First-principles data

With PET-OMat-S (machine-learned potential), we obtain for a (010) slab of Ti13Ni2 in P-1 (12.8 Å film) a surface energy of 1.90 J/m2.

With DFT (PBEsol), we obtain for ScPd5Zn4 in P4/mmm a density of states within about 0.2 eV of the Fermi level of 0.327 states/eV per atom.

Calculations on a (10-10) slab of Ta2IrAl3 in P6_3/mmc (13.3 Å film) with HSEsol+SOC yield a work function of 4.08 eV.

Calculations on a (0001) slab of NbCo3 in R-3m (8.2 Å film) with DFT (PBEsol) yield a calculated band gap of 0.00 eV.

Calculations on a (001) slab of WCo8 in I4/mmm (7.0 Å film) with r2SCAN meta-GGA (remark: doubtful: it includes the strain energy of another functional's geometry) yield a surface energy of 2.53 J/m2.

With r2SCAN-L, we obtain for CsAsF4 in C2 a mean electron mass of 1.45 m_e.

With HSE06 hybrid DFT, we obtain for Cd substituting for Zn in MgZn3S4 in P-43m (1 in 12) a calculated widest gap near the Fermi level of 3.410 eV and a calculated gap between filled and empty levels of 3.410 eV. Measurements on Zn0.75Mg0.25S (alloy, P63mc) find a band gap of 3.95 eV (film, 300 K, optical transmission).

With r2SCAN meta-GGA, we obtain for a (11-20) slab of BaNiSn2 in R-3m (4.3 Å film) a density of states within about 0.2 eV of the Fermi level of 0.830 states/eV per atom.

Calculations on a neutral missing Ni atom (v_Ni) in Mg2NiAl3 in P6_3/mmc (36-atom cell) with HSE06 hybrid DFT yield a density of states within about 0.4 eV of the Fermi level of 0.275 states/eV per atom.

With r2SCAN meta-GGA, we obtain for a neutral missing Sc atom (v_Sc) in SrSc2O4 in Fd-3m (56-atom cell, from the pure elements) (remark: doubtful: it includes the strain energy of another functional's geometry) a defect formation energy of 14.47 eV.

Calculations on CaAg11Zn in P-1 with r2SCAN meta-GGA yield a lattice constant a of 5.409 Å, a lattice constant b of 7.102 Å and a lattice constant c of 7.239 Å.

Calculations on an In atom occupying a Ru lattice site (In_Ru) in B2 RuAl in Pm-3m (1 in 16) with DFT (PBEsol) yield a density of states within about 0.4 eV of the Fermi level of 0.671 states/eV per atom.

With HSE06 hybrid DFT, we obtain for a neutral missing Ca atom (v_Ca) in CaNb2O6 in C2/m (36-atom cell) a calculated widest gap near the Fermi level of 3.691 eV, a calculated gap between filled and empty levels of 0.178 eV, a net spin moment of the cell of 2 μB and a largest spin moment on one atom of 0.502 μB.

With r2SCAN meta-GGA, we obtain for K4Ag3AuC8 in Fmmm an energy of formation of 0.24 eV/atom.

With r2SCAN meta-GGA, we obtain for Cd3Zn3S4Se2 in Cm a hole mass (harmonic mean over directions) of 0.381 m_e.

With GW (G0W0@r2SCAN), we obtain for a neutral missing Se atom (v_Se) (site 1 of 3) in Ga4Se3S in P-6m2 (48-atom cell) a calculated widest gap near the Fermi level of 1.291 eV and a calculated gap between filled and empty levels of 1.291 eV.